First-principles data

HSE03+SOC gives ZrAs (P63mc) a calculated band gap of 0.0 eV. Measurements on ZrAs (P63/mmc) find a band gap of 0 eV (metallic, no gap).
HSE06 predicts that Nb2 Se5 (C2/c) has a volume of 25 Å³ per atom.
SevenNet-0 (machine-learned potential) gives Mo1 Nb2 Ru9 (P-3m1) a transverse speed of sound in a polycrystal of 1.780 km/s and an elastic Debye temperature of 245.6 K.
PBEsol gives Cr1 La2 Mo1 O8 (C2) (+3% [001] uniaxial strain, lateral dimensions fixed) a net moment of 0.2 μB per atom.